DFT results

As measured, LiBO2 (P21/c) has an optical gap of 7.56 eV (vacuum-UV transmission cutoff).
Task: estimate the M11 result for LiBO2 in Cc.
Answer: calculated band-gap energy 12.39 eV

Q: What does DFT-PBEsol give for MoCuAl in P4/nmm?
A: The ρλ figure of merit for basal-plane transport is 13.37 10⁻¹⁶ Ω m², the out-of-plane (c-axis) ρλ product is 47.28 10⁻¹⁶ Ω m², the ν (Hill average) is 0.286, the polycrystalline longitudinal sound velocity is 6.158 km/s, the polycrystalline transverse sound velocity is 3.369 km/s and the θD^el is 465.8 K.

Task: estimate the AM05 result for RbLiHgF6 in P312 (remark: doubtful: it includes the strain energy of another functional's geometry).
Answer: formation energy -1.77 eV/atom

Task: estimate the DFT-r2SCAN result for Ca5Cu in P4/mmm.
Answer: lattice constant a 3.718 angstrom, cell parameter along the c axis 15.38 angstrom, mass per unit volume 2.062 g/cc, average nearest-neighbor distance 3.420 angstrom and average distance from Cu to its 8 nearest neighbors 3.121 angstrom

Task: estimate the DFT-r2SCAN result for VTaNbC3 in C2.
Answer: cell volume per atom 10.5 Å^3/atom

Task: estimate the rev-vdW-DF2 result for BaGaAlSe4 in P4/nbm.
Answer: calculated band-gap energy 1.72 eV

Q: What does DFT-r2SCAN give for Hf3Co2Cu in P4/mmm?
A: The lowest q = 0 optical phonon frequency ν_opt (minus sign if imaginary) is 48.41 cm-1.

Task: estimate the DFT-PBEsol result for Cd3Zn3S2Te4 in P3m1 (+1.12% shear strain between [1-100] and [0001]).
Answer: E_strain 0.147 meV/atom and shear stress component 0.157 GPa